Q: What does rev-vdW-DF2 give for a sheet of CdCoCl4 in C2/m (1 layer)?
A: The CBM depth below vacuum is 6.26 eV.

Q: What does HSEsol give for CuPt-ordered GaP0.5As0.5?
A: The calculated E_g is 1.83 eV.
Measurements on GaP0.5As0.5 (alloy, F-43m) find a band gap of 2.0 eV (300 K).

Task: estimate the GFN1-xTB (tight binding) result for NbW2MoSe8 in No. 187.
Answer: DOS within ~0.4 eV of E_F 0.297 states/eV per atom, Hill-averaged shear modulus G_H 26.28 GPa, Young's modulus (Voigt–Reuss–Hill average) 67.42 GPa, elastic constant C11 143.8 GPa, elastic constant C12 28.01 GPa and elastic constant C13 13.04 GPa

Task: estimate the GGA-PBE result for AgPtCu in No. 156.
Answer: DOS within ~0.4 eV of E_F 0.400 states/eV per atom